First-principles data

| compound | symmetry | measured | method | remark | volume [Å³/atom] |
|---|---|---|---|---|---|
| Au2AgZn4 | R-3m | - | r²SCAN | - | 16.6 |
| CrPd4 | I4/m | - | LDA | not the ground state | 13.8 |
| Sc5Si3 | I4/mcm | - | r²SCAN | - | 19.3 |
| Zr2AlN | C2/m | - | PBEsol | - | 16.1 |
| Ge1 Pb3 Sc2 | Pm | - | PBEsol | - | 23.3 |
| Ag1 As1 Cu2 Se4 | Fmm2 | - | HSE06 | - | 23.0 |
| alpha-ZrSi | Pnma | volume 17.41 Å³/atom (diffraction) | SevenNet-l3i5 (machine-learned potential) | - | 17.9 |
| Br1 Cl3 Cs2 Yb1 | Immm | - | PET-OMat-S (machine-learned potential) | - | 37.4 |
| Mg2PbMnO6 | R3 | - | PET-OMat-S+D3(BJ) (machine-learned potential) | - | 11.0 |
| Co2 La1 Ru1 | R3m | - | PBEsol | - | 18.2 |
| S1 Se2 Si1 Sn2 Te1 | Cm | - | PBEsol | - | 29.3 |
| Hf2 Te8 Ti1 W1 | C2/m | - | rev-vdW-DF2 | - | 27.4 |
| In2AlTe3 | C2/m | - | r2SCAN+D3(BJ) | - | 34.3 |
| Mn4GaAl | Cmmm | - | SevenNet-l3i5 (machine-learned potential) | doubtful: it relaxed to a cell whose proportions differ from the given one's by over 8% | 12.2 |
| Ca1 Ge1 Pd2 Si1 | I4mm | - | PBEsol | - | 17.7 |
| O6 Ti1 Zr2 | P4₂/mnm | - | r²SCAN | - | 12.0 |